Computed values

α-GeTe in R3m
functional: DFT-r2SCAN
cell parameter a: 4.187 Å
cell length c: 11.03 Å
D$_{calc}$: 5.956 g cm⁻³
mean nearest-neighbour distance: 2.814 Å
distance from germanium to the closest atom in its first coordination shell: 2.814 Å
first-shell Ge bond distance (max.): 3.292 Å
expt.: a = 4.164, c = 10.69 Å (rhombohedral, 298 K, hexagonal axes), density 6.2 g/cm³ (rhombohedral, low-temperature, experimental density)

ZrSnS$_4$ in I$\bar{4}$
functional: DFT-PBEsol
cell parameter a: 5.609 Å
cell length c: 10.53 Å
D$_{calc}$: 3.392 g cm⁻³
mean nearest-neighbour distance: 2.408 Å

Nb6SiC2N3 in Amm2, +1.6% uniaxial strain along [001]
functional: DFT-r2SCAN
cell parameter a: 5.964 Å
lattice constant b: 2.971 Å
cell length c: 16.55 Å
D$_{calc}$: 7.380 g cm⁻³
mean nearest-neighbour distance: 2.264 Å
distance from carbon to the closest atom in its first coordination shell: 2.230 Å

Cs2Sn2Cl3Br3 in P4mm, +1.6% biaxial strain in the (110) plane
functional: DFT-PBEsol
cell parameter a: 5.663 Å
cell length c: 11.55 Å
D$_{calc}$: 3.811 g cm⁻³
mean nearest-neighbour distance: 2.988 Å
distance from chlorine to the closest atom in its first coordination shell: 2.684 Å
first-shell Cl bond distance (max.): 2.882 Å

NdV$_8$Pd$_4$ in I4/mmm
functional: DFT-PBE
cell parameter a: 8.844 Å
cell length c: 5.269 Å

V2Co3Cu3 in C2/m, -4.5% uniaxial strain along [001]
functional: DFT-PBEsol
cell parameter a: 8.041 Å
lattice constant b: 3.533 Å
cell length c: 6.814 Å
D$_{calc}$: 8.925 g cm⁻³
mean nearest-neighbour distance: 2.425 Å
distance from cobalt to the closest atom in its first coordination shell: 2.416 Å

Si$_2$CGe in Cm, (010) in-plane biaxial strain of -1%
functional: DFT-PBEsol
cell parameter a: 12.47 Å
lattice constant b: 3.485 Å
cell length c: 6.060 Å
D$_{calc}$: 3.924 g cm⁻³
mean nearest-neighbour distance: 2.030 Å
distance from germanium to the closest atom in its first coordination shell: 2.270 Å

TiTaGe$_4$ in F222
functional: DFT-PBE
cell parameter a: 5.063 Å
lattice constant b: 8.699 Å
cell length c: 8.876 Å
D$_{calc}$: 8.824 g cm⁻³
mean nearest-neighbour distance: 2.649 Å
distance from tantalum to the closest atom in its first coordination shell: 2.668 Å

SiGe in R3m, -1% biaxial strain in the (11-20) plane
functional: DFT-PBEsol
cell parameter a: 3.896 Å
cell length c: 38.00 Å
D$_{calc}$: 3.987 g cm⁻³
mean nearest-neighbour distance: 2.367 Å
distance from germanium to the closest atom in its first coordination shell: 2.375 Å
first-shell Ge bond distance (max.): 2.439 Å

Zr2Co12P7 in P-6
functional: DFT-PBE
cell parameter a: 8.906 Å
cell length c: 3.548 Å

CuNiSi$_2$O$_6$ in C2/c
functional: PBE+U
cell parameter a: 9.923 Å
lattice constant b: 8.968 Å
cell length c: 5.353 Å
angle β between the conventional lattice vectors a and c: 111.5 deg

Bi$_2$Sb$_2$As$_3$Br$_3$ in Cm, -2.4% axial strain in the [010] direction
functional: PBE+D3(BJ)
cell parameter a: 15.38 Å
lattice constant b: 3.956 Å
cell length c: 9.236 Å
D$_{calc}$: 6.656 g cm⁻³
mean nearest-neighbour distance: 2.748 Å
distance from bismuth to the closest atom in its first coordination shell: 2.778 Å

TiSi$_2$O$_6$ in C222, (001) in-plane biaxial strain of +1%
functional: DFT-PBE
cell parameter a: 5.252 Å
lattice constant b: 9.609 Å
cell length c: 5.800 Å
D$_{calc}$: 2.269 g cm⁻³
mean nearest-neighbour distance: 1.661 Å
distance from silicon to the closest atom in its first coordination shell: 1.637 Å

AuCrTe2 in P-3m1
functional: DFT-PBE
cell parameter a: 4.322 Å
cell length c: 5.901 Å
D$_{calc}$: 8.770 g cm⁻³
mean nearest-neighbour distance: 2.847 Å
distance from tellurium to the closest atom in its first coordination shell: 2.812 Å
first-shell Te bond distance (max.): 2.993 Å

BaAg5 in P6/mmm
functional: DFT-PBEsol
cell parameter a: 5.734 Å
cell length c: 4.568 Å
D$_{calc}$: 8.639 g cm⁻³
mean nearest-neighbour distance: 2.902 Å
distance from barium to the closest atom in its first coordination shell: 3.310 Å
first-shell Ba bond distance (max.): 3.666 Å
expt.: a = 5.803, c = 4.612 Å (diffraction)

InCu$_3$O$_2$ in P2
functional: DFT-PBE
remark: doubtful
cell parameter a: 4.650 Å
distance from indium to the closest atom in its first coordination shell: 2.416 Å
first-shell In bond distance (max.): 2.564 Å

cubic SrSi$_2$
functional: DFT-PBEsol
cell parameter a: 6.496 Å
D$_{calc}$: 3.484 g cm⁻³
mean nearest-neighbour distance: 2.664 Å
expt.: a = 6.535 Å (SrSi2 type, cubic), density 3.35 g/cm³ (cubic)

MnRh$_3$B$_2$C$_2$ in P$\bar{6}$m2, +2.4% axial strain in the [0001] direction
functional: DFT (LDA)
cell parameter a: 3.135 Å
cell length c: 8.784 Å
D$_{calc}$: 9.094 g cm⁻³
mean nearest-neighbour distance: 1.967 Å
distance from carbon to the closest atom in its first coordination shell: 1.554 Å
first-shell C bond distance (max.): 1.554 Å

AlB$_3$N$_4$ in Imm2, P = 8 GPa
functional: PBE+D3(BJ)
cell parameter a: 2.616 Å
lattice constant b: 11.11 Å
cell length c: 4.688 Å
D$_{calc}$: 2.814 g cm⁻³
mean nearest-neighbour distance: 1.490 Å
distance from boron to the closest atom in its first coordination shell: 1.358 Å

alpha-Ta$_2$C in P$\bar{3}$m1, (0001) in-plane biaxial strain of +1.2%
functional: DFT-PBEsol
cell parameter a: 3.134 Å
cell length c: 4.891 Å
D$_{calc}$: 14.92 g cm⁻³
mean nearest-neighbour distance: 2.191 Å
distance from carbon to the closest atom in its first coordination shell: 2.191 Å
first-shell C bond distance (max.): 2.191 Å
expt.: unstrained Ta2C (P-3m1): density 15.04 g/cm³ (X-ray); unstrained Ta2C (α, hexagonal, P-3m1): a = 3.091 Å

MgZnTe2 in P-4m2, +2% biaxial strain in the (001) plane
functional: DFT-PBEsol
cell parameter a: 4.489 Å
cell length c: 6.169 Å
D$_{calc}$: 4.608 g cm⁻³
mean nearest-neighbour distance: 2.696 Å
distance from zinc to the closest atom in its first coordination shell: 2.667 Å
first-shell Zn bond distance (max.): 2.667 Å

Pb$_3$ZrO$_5$ in I4/mcm, P = 6 GPa
functional: DFT-PBEsol
cell parameter a: 6.707 Å
cell length c: 11.93 Å
D$_{calc}$: 9.811 g cm⁻³
mean nearest-neighbour distance: 2.173 Å
distance from zirconium to the closest atom in its first coordination shell: 1.943 Å
first-shell Zr bond distance (max.): 1.943 Å

smithsonite (ZnCO$_3$), (0001) in-plane biaxial strain of +1.5%
functional: DFT-PBEsol
cell parameter a: 4.735 Å
cell length c: 14.65 Å
D$_{calc}$: 4.390 g cm⁻³
mean nearest-neighbour distance: 1.461 Å
distance from zinc to the closest atom in its first coordination shell: 2.123 Å
first-shell Zn bond distance (max.): 2.123 Å
expt.: unstrained ZnCO3 (calcite type (smithsonite), R-3c): a = 4.653, c = 15.025 Å (299 K, X-ray diffraction); unstrained ZnCO3 (smithsonite, R-3c): density 4.43 g/cm³ (X-ray density)

TaSnS$_4$, two-dimensional crystal, -1.5% in-plane uniaxial strain perpendicular to the shortest lattice vector
functional: DFT-PBEsol
cell parameter a: 3.511 Å
lattice constant b: 6.330 Å
mean nearest-neighbour distance: 2.474 Å
thickness t measured between outermost atomic centres: 2.904 Å
distance from sulfur to the closest atom in its first coordination shell: 2.439 Å
first-shell S bond distance (max.): 2.606 Å